Task: estimate the r2SCAN+rVV10 result for Lu3MgAs3Te in P-3m1.
Answer: D_calc 7.56 g/cc, E_hull (compound itself excluded from the hull) 172 meV/atom, atomisation energy per atom 4.77 eV per atom and D(EF) 0.26 per eV per atom

Task: estimate the r2SCAN result for Co3SeS in R3.
Answer: D_calc 6.30 g/cc, E_hull (compound itself excluded from the hull) 225 meV/atom and atomisation energy per atom 4.03 eV per atom

Q: What does r2SCAN+rVV10 give for orthorhombic MgBe4Se2S3 in Imm2?
A: The separation ΔE between the top valence band and the next lower band at the hole band edge is 0.54 eV, the smallest separation ΔE_min to the next band for near-edge hole states is 0.23 eV and the energy separation between the VBM and the opposite-spin valence band edge is 0.00 eV.

Q: What does r2SCAN give for a tetragonal AcNiC2(110) slab in P41 (spin-restricted)?
A: The surface energy is 0.7 J m⁻².

Task: estimate the r2SCAN+rVV10 result for tetragonal Zn4Sb5I in I-4.
Answer: formation enthalpy -0.1 eV per atom

Task: estimate the r2SCAN+rVV10 result for MnP-type ZrTe in Pnma.
Answer: bulk modulus B 95 GPa

Task: estimate the HSE06 result for triclinic S6O17 in P1.
Answer: computed Eg 5.2 eV

Q: What does r2SCAN give for ThCoGeN in P4/nmm?
A: The maximum atomic magnetic moment μ_max is 1.31 μ_B, the saturation magnetic polarisation Js is 0.00 T, the magnitude of the spin polarisation P at the Fermi energy is 0.00 % and the ferromagnetic stabilization energy relative to the lowest competing magnetic order is -51 meV per magnetic atom.

Task: estimate the derived from HSE06, and from the study of doping limits (r2SCAN+rVV10, against HSE06's band edges) result for triclinic NaInGeSe4 in P1.
Answer: separation of the n-type and p-type Fermi-level pinning energies 0.28 eV

Q: What does r2SCAN give for trigonal Ga2AlP3 in P3m1?
A: The bulk modulus B is 89 GPa.

Q: What does r2SCAN give for MgHf3N4 in Pm-3m?
A: The bulk modulus B is 260 GPa.

Q: What does HSE06 give for hexagonal MgWN2 in P-6m2?
A: The computed Eg is 0.6 eV.

Q: What does r2SCAN+rVV10 give for CdCl2 in Pnnm?
A: The D_calc is 4.17 g/cc and the atomisation energy per atom is 2.73 eV per atom.
Measurements on CdCl2 (R-3m) find a cohesive energy of 2.53 eV per atom. Measurements on CdCl2 (hexagonal, R-3m) find a density of 4.047 g/cm³ (298 K).

Q: What does PBEsol give for scheelite-type YVO4 in I41/a?
A: The volume is 12 Å³ per atom.
In experiments on YVO4 (I41/amd), the volume is 13.28 Å³/atom (diffraction).

Q: What does r2SCAN give for MgSi2B12 in Aem2?
A: The D_calc is 2.48 g/cc and the atomisation energy per atom is 5.81 eV per atom.

Task: estimate the the study of doping limits (r2SCAN, against HSE06's band edges) result for monoclinic LiHgGaS3 in Cc.
Answer: p-type doping limit above the VBM 0.99 eV, depth of the n-type pinning level below the bottom of the conduction band 0.68 eV and doping limit (lesser of n-type and p-type) 0.68 eV